DFT results

When NiF2 (P42/mnm) is measured, the volume is 11.11 Å³/atom (diffraction). r2SCAN0 predicts that rutile NiF₂ (P4₂/mnm) has an atomic volume of 11 Å^3/atom.